Computed values

GeH₂Br₂ (dibromogermane) (C2/c); rVV10; cell volume per atom: 21.8 A^3/atom
Ba₃Sr₃Pb₂SbGe₃ (C2); DFT (r2SCAN); cell volume per atom: 34.9 A^3/atom
Sb2GaP3 (Immm); DFT (r2SCAN); cell volume per atom: 20.2 A^3/atom
FeCo₂Ni (I4̄m2), +0.8% biaxial strain in the (001) plane; DFT-LDA; cell volume per atom: 10.3 A^3/atom
LuRu2GeSi (I4mm); SevenNet-0 (machine-learned potential); cell volume per atom: 17.1 A^3/atom
Ga2Al3Sb5 (Cm); DFT (PBEsol); cell volume per atom: 29.0 A^3/atom
Hf₂Zn₃Al₃ (Pmmm); DFT (PBEsol); cell volume per atom: 16.0 A^3/atom
TaMo₃S₇Se (P3m1); GFN1-xTB (tight binding) (remark: doubtful: it relaxed to a cell whose proportions differ from the given one's by over 8%); cell volume per atom: 17.8 A^3/atom
TaMoN (P4/nmm); PET-OMat-S (machine-learned potential); cell volume per atom: 12.5 A^3/atom; vs observed: volume 12.34 Å³/atom (diffraction)
Ti4FeCo3 (P4/mmm); PET-OMat-S (machine-learned potential); cell volume per atom: 13.1 A^3/atom
Na₃Mn₂BiO₆ (C2), +1.5% biaxial strain in the (001) plane; DFT (r2SCAN); cell volume per atom: 12.5 A^3/atom
PdCo₂Pt₅Ni₂ (P2/m); SevenNet-0 (machine-learned potential); cell volume per atom: 13.9 A^3/atom
FrK₂NbO₄ (I4̄2m); hybrid DFT (HSE06); cell volume per atom: 22.4 A^3/atom
Fe₆GaTl (P4/mmm); DFT (r2SCAN); cell volume per atom: 13.2 A^3/atom
Nb2Mn3Al (Cmmm); DFT (PBEsol); cell volume per atom: 13.3 A^3/atom
Sc₂Pd₂Sn (P4/mbm); DFT (PBEsol); cell volume per atom: 18.5 A^3/atom
Mg₂Pb₂SbPAs₂ (P1); DFT (PBEsol); cell volume per atom: 29.8 A^3/atom
TaRhNi₄ (F4̄3m), -1% biaxial strain in the (111) plane; PET-OMat-S (machine-learned potential); cell volume per atom: 12.1 A^3/atom
CaCd (Pnma); DFT (PBEsol); cell volume per atom: 28.6 A^3/atom
Nb₃Co₈Ni (P3m1), at 12 GPa; DFT (PBEsol); cell volume per atom: 11.2 A^3/atom
C₄H₃BrN₂ (P2₁/c); r2SCAN+D3(BJ); cell volume per atom: 12.2 A^3/atom; vs observed: volume 12.61 Å³/atom (193 K, diffraction)
Na₂ScBiSe₂S₂ (P2/m), +1% biaxial strain in the (001) plane; vdW-DF-cx; cell volume per atom: 23.6 A^3/atom
TiMo₃ (Fm3̄m), +3% biaxial strain in the (111) plane; DFT (r2SCAN); cell volume per atom: 16.0 A^3/atom
B4NP2As (P3m1), at 2.5 GPa; GFN1-xTB (tight binding); cell volume per atom: 10.7 A^3/atom
GaAlSb2 (Pmm2); PET-OMAD-S+D3(BJ) (machine-learned potential); cell volume per atom: 27.9 A^3/atom
C12H8AgN5O3 (C2), at 3 GPa; HSE06+D3; cell volume per atom: 9.7 A^3/atom; vs observed: C12H8AgN5O3 (C2) at ambient pressure: volume 11.46 Å³/atom (293 K, diffraction)
TiAlO3 (Pnma); DFT (r2SCAN); cell volume per atom: 9.0 A^3/atom
Ga₂Al₂NSb₃ (P3m1); DFT (r2SCAN); cell volume per atom: 24.2 A^3/atom
Cu2SnTe3 (Imm2), at 2 GPa; DFT (PBEsol); cell volume per atom: 27.0 A^3/atom
Ta₃Ti₃Ir₂ (R32); HISS; cell volume per atom: 16.0 A^3/atom
RuIrCo (P3m1), at 12 GPa; DFT (PBEsol); cell volume per atom: 12.3 A^3/atom
Ba₄Co₄SiGe₃ (I4mm), -1% biaxial strain in the (001) plane; DFT (r2SCAN); cell volume per atom: 26.6 A^3/atom